Within HSE12s, Sc6TaSbO2 (Fm-3m, cubic) is found to have a cell volume per atom of 17.5 Å^3/atom.

ScBiSbInO6 (R3, rhombohedral) (P = 2 GPa) was studied in DFT-PBEsol, where its cell volume per atom equals 13.7 Å^3/atom.

Within HSE06+D3(BJ), Ca2GeI6 (R-3m) is found to have a cell volume per atom of 36.7 Å^3/atom.

ZrNbW4 (F-43m, cubic) was studied in LAK, where its cell volume per atom equals 18.4 Å^3/atom.

GaInSb2Te6 (Imm2, orthorhombic) was studied in SevenNet-l3i5 (machine-learned potential), where its cell volume per atom equals 31.2 Å^3/atom.

Within GAM, RuS2 (P42/mnm) is found to have a cell volume per atom of 17.7 Å^3/atom. Experimentally, RuS2 (Pa-3) has a volume of 14.72 Å³/atom (diffraction).

Within SOGGA, Rh3Pt3Au2Zn4 (I4/mmm, tetragonal) is found to have a cell volume per atom of 14.1 Å^3/atom.

Sn2Ge3SSe4 (R3m, rhombohedral) was studied in DFT-r2SCAN (remark: doubtful: it relaxed to a cell whose proportions differ from the given one's by over 8%), where its cell volume per atom equals 25.0 Å^3/atom.

TiGeSi2O8 (Immm, orthorhombic) (biaxially strained by -1.6% in the (001) plane) was studied in DFT-r2SCAN, where its cell volume per atom equals 8.6 Å^3/atom.

Within PET-OMat-S+D3(BJ) (machine-learned potential), Cu4Zr2Se3S3 (Cm, monoclinic) is found to have a cell volume per atom of 19.0 Å^3/atom.

Within DFT-r2SCAN, NaLaHfO4 (P4/nmm, tetragonal) is found to have a cell volume per atom of 14.9 Å^3/atom.

Sr2MoO5 (C2) (at 6 GPa) was studied in DFT-HSE06, where its cell volume per atom equals 15.9 Å^3/atom.

Within DFT-PBEsol, Ga4Al2AsSb5 (P3m1) is found to have a cell volume per atom of 27.8 Å^3/atom.

anticotunnite Li2O was studied in AM05, where its cell volume per atom equals 7.9 Å^3/atom. Measurements on Li2O (Fm-3m) find a volume of 8.23 Å³/atom (diffraction).

Within DFT-PBEsol, Rb3WS4 (I-43m, cubic) is found to have a cell volume per atom of 30.9 Å^3/atom.

Na2AgCl3 (Immm, orthorhombic) (biaxially strained by -2% in the (001) plane) was studied in DFT-HSE06, where its cell volume per atom equals 21.9 Å^3/atom.

In2Al2PN3 (P3m1) was studied in DFT-PBEsol, where its cell volume per atom equals 15.3 Å^3/atom.

In2Ga2BAs5 (I-4m2, tetragonal) (+3% uniaxial deformation along [110]) was studied in DFT-PBEsol, where its cell volume per atom equals 22.9 Å^3/atom.

Within HSE06+D3(BJ), In4Se5S (Cm) (-1.2% uniaxial strain along [010]) is found to have a cell volume per atom of 24.1 Å^3/atom.

ZrRu2Si (Fm-3m) was studied in BLYP, where its cell volume per atom equals 15.8 Å^3/atom.

Within MACE-MPA-0 (machine-learned potential), HgBe3S2Se2 (Cmm2, orthorhombic) is found to have a cell volume per atom of 18.9 Å^3/atom.

Within DFT-r2SCAN, Hf4C3N (Cmmm, orthorhombic) is found to have a cell volume per atom of 12.3 Å^3/atom.

Within SevenNet-0 (machine-learned potential), Ag2In (Cmcm, orthorhombic) (biaxially strained by +1.5% in the (001) plane) is found to have a cell volume per atom of 19.8 Å^3/atom.

V4ZnAlN2 (P-6m2) was studied in DFT (LDA), where its cell volume per atom equals 11.1 Å^3/atom.

MgRh2NiC (P4/mmm, tetragonal) (biaxially strained by -1.6% in the (110) plane) was studied in DFT-r2SCAN, where its cell volume per atom equals 12.1 Å^3/atom.

Within r²SCAN-L, CeNi2B2C (I4/mmm, tetragonal) is found to have a cell volume per atom of 11.2 Å^3/atom.

rutile-type ZrO2 was studied in DFT-PBEsol, where its cell volume per atom equals 12.7 Å^3/atom. In the lab, ZrO2 (P21/c) shows a volume of 11.74 Å³/atom (diffraction).

Within DFT-HSE06, Mo3Zn (Pm-3n, cubic) is found to have a cell volume per atom of 14.8 Å^3/atom.

TaWIr10 (C2/m, monoclinic) was studied in r²SCAN+rVV10, where its cell volume per atom equals 14.4 Å^3/atom.

K2SrIn (P4/mmm, tetragonal) was studied in r²SCAN+SOC, where its cell volume per atom equals 50.9 Å^3/atom.

MnSi2 (P6422) was studied in PET-OMat-S (machine-learned potential), where its cell volume per atom equals 11.7 Å^3/atom.

Within r²SCAN+rVV10, eta-Ti3N2 (R-3m, rhombohedral) is found to have a cell volume per atom of 11.3 Å^3/atom.